Calculated properties

Compound & Symmetry & System & expt. & Theory & Result \\
\hline
TiAgAl2 & No. 123 & - & - & LAK & density of states within about 0.2 eV of the Fermi level 0.451 states/eV per atom; mean Fermi velocity 4.959 10⁵ m/s \\
MoSSe & - & sheet & - & LDA & calculated band gap 1.70 eV \\
Cu2SnS3 & No. 9 & under biaxial strain of +1.6% in the (100) plane & unstrained Cu2SnS3 (Cc): volume 20.06 Å³/atom (293 K, diffraction) & r2SCAN & volume 20.4 Å³ per atom \\
GaIn3O6 & Pm & +3% uniaxial strain along [100] & - & PBEsol & calculated smallest direct gap 0.987 eV \\